DFT results

| Compound | Space group | Case | Functional | Remark | Result | observed |
|---|---|---|---|---|---|---|
| In2Al2PAs3 | P3m1 | (10-10) biaxial strain, ε = -2.4% | HSE06 | - | calculated smallest direct gap 1.619 eV; energy relative to the unstrained cell 12.81 meV/atom; mean in-plane stress, positive in tension -3.494 GPa | - |
| Cs2KRbCa4Sb4 | I4mm | - | r2SCANh | - | calculated smallest direct gap 2.430 eV | - |
| CdHg2Zn2Se5 | R3m | - | MS-PBEl | doubtful: the gap is so narrow that the bands may be crossed or inverted | calculated smallest direct gap 0.078 eV | - |
| LuOBr | P4/nmm | - | HSE06 | - | calculated smallest direct gap 5.600 eV | - |
| rutile-type ZrO2 | P42/mnm | +3% biaxial strain in the (001) plane, other dimensions held | LDA | - | calculated smallest direct gap 3.393 eV | unstrained ZrO2 (monoclinic, P21/c): smallest direct gap 5.3 eV (electron energy loss spectroscopy) |
| Zr3Se4Te2 | P-3m1 | on the lattice of Sn3Se4Te2 | HISS | - | calculated smallest direct gap 1.019 eV | - |
| Ca2Al2S2Se3 | P-3m1 | - | HSE06+D3 | - | calculated smallest direct gap 2.121 eV | - |
| BaPBiO6 | P312 | - | HSE06 | - | calculated smallest direct gap 3.253 eV; shear modulus (Hill average) 45.19 GPa; Young's modulus (Hill average) 118.8 GPa; elastic constant C11 230.3 GPa; elastic constant C12 118.8 GPa; elastic constant C13 50.26 GPa | - |